DFT results

| formula | space group | case | theory | remark | result | experiment |
|---|---|---|---|---|---|---|
| In2NP | P3m1 | - | SevenNet-l3i5 (machine-learned potential) | - | volume 21 Å³/atom | - |
| ramsdellite TiO2 | #62 | (100) biaxial strain, ε = +2% | WC | - | calculated band gap 2.4 eV | unstrained TiO2 (phase not stated): band gap 3.1 eV (298 K) |
| Sn2Au4Ba2SeS5Te2 | #1 | - | HLE16 | - | calculated smallest direct gap 1.227 eV | - |
| Al6GaSb4As3 | #160 | (0001) biaxial strain, ε = +1.5% | r2SCAN meta-GGA | - | calculated smallest direct gap 0.587 eV | - |
| SnCo4Nb8Sb3 | #8 | (100) biaxial strain, ε = -1.2% | r2SCAN meta-GGA | - | density of states within about 0.4 eV of the Fermi level 0.760 states/eV per atom; energy relative to the unstrained cell 5.075 meV/atom; mean in-plane stress, positive in tension -3.708 GPa | - |
| NiAgAs | F-43m | - | HSE12 | - | volume 16 Å³/atom | - |
| CrFCl2 | #71 | (001) biaxial strain, ε = +2% | DD-r2SCANH | - | calculated band gap 4.1 eV | - |
| ordered Mg0.8Zn0.2Se | #166 | - | DFT-LDA | doubtful: it includes the strain energy of another functional's geometry | energy of formation -1.2 eV/atom | - |
| Hg5MgTe6 | #156 | ε_[11-20] = +1.5%, uniaxial | SevenNet-l3i5 (machine-learned potential) | - | energy relative to the unstrained cell 0.745 meV/atom; uniaxial stress, positive in tension 0.431 GPa | - |
| GaZnRh2Ti2 | #12 | - | MACE-MPA-0 (machine-learned potential) | - | lowest optical phonon at the zone centre (negative if imaginary) 41.89 cm⁻¹ | - |
| Hf3Si5C8 | P3m1 | - | HSE06 hybrid DFT | doubtful: it includes the strain energy of another functional's geometry | energy of formation -0.1 eV/atom | - |
| KCsS | #62 | - | DFT (PBEsol) | - | transverse speed of sound in a polycrystal 1.702 km/s; elastic Debye temperature 175.1 K | - |
| AlGa3BN5 | #160 | - | DFT (PBEsol) | - | mean electron mass 0.26 m_e | - |
| C14H18Au2Cl4N2 | C2/m | - | HSE06+D3 | - | volume 11 Å³/atom | volume 11.88 Å³/atom (298 K, diffraction) |
| In5BN5Sb | Cm | - | SevenNet-0 (machine-learned potential) | - | lowest optical phonon at the zone centre (negative if imaginary) -429.6 cm⁻¹ | - |
| CdMgNa2F6 | #146 | - | SevenNet-0 (machine-learned potential) | - | volume 14 Å³/atom | - |
| AlGaScN3 | #156 | under +1.8% shear between [0001] and [11-20] | DFT (PBEsol) | - | calculated smallest direct gap 1.897 eV | - |
| AlGaPAs | #156 | - | MS2 | doubtful | mean electron mass 0.26 m_e | - |
| MgK2Cl2Br2 | #139 | - | HSE06 hybrid DFT | doubtful: it includes the strain energy of another functional's geometry | energy of formation -1.9 eV/atom | - |
| CaSrNaKCl6 | #146 | - | HSE06 hybrid DFT | - | energy of formation -2.3 eV/atom | - |
| Al8Cu4Zr | #139 | - | DFT (PBEsol) | without LO-TO splitting | top optical phonon 416 cm-1 | - |
| TiSnBa2O6 | #123 | relaxed from a Pmm2 structure | WC | - | energy of formation -2.8 eV/atom | - |
| CH4N2Te | P21212 | at 0.5 GPa | r2SCAN+D3(BJ) | doubtful | mean electron mass 1.31 m_e | - |
| HfTi5CrN7 | #160 | - | DFT (PBEsol) | - | lattice constant a 3.012 Å; lattice constant c 50.66 Å; density 7.108 g/cm³; mean distance to the nearest neighbour 2.104 Å | - |
| Ni7Pt | #187 | - | DFT (PBEsol) | without LO-TO splitting | top optical phonon 291 cm-1 | - |
| Na2HI | P4/mmm | - | r2SCAN meta-GGA | - | mean electron mass 0.43 m_e | - |
| Al2GeSe | #122 | under an applied pressure of 4 GPa | DFT (PBEsol) | - | bulk modulus 77 GPa | - |
| Mo2TaB2 | #127 | (001) biaxial strain, ε = +0.8% | r2SCAN meta-GGA | - | lattice constant a 6.139 Å; lattice constant c 3.159 Å; density 11.01 g/cm³; mean distance to the nearest neighbour 2.220 Å; shortest distance from Mo to its first shell of neighbours 2.387 Å; longest distance from Mo to its first shell of neighbours 2.448 Å | - |
| Pt4CoFe5 | #65 | - | r2SCAN meta-GGA | - | density of states within about 0.2 eV of the Fermi level 0.708 states/eV per atom; spin polarisation near the Fermi level -57.27 %; largest spin moment on one atom 3.169 μB | - |
| HfSn3O8 | #21 | - | HSE06 hybrid DFT | - | mean electron mass 0.34 m_e | - |
| InScPt2Ga2 | P-3m1 | at 5 GPa | DFT (PBEsol) | - | volume 16 Å³/atom | - |
| C13H10N4Se5 | #5 | - | r2SCAN+D3(BJ)-ATM | - | energy of formation 0.1 eV/atom | - |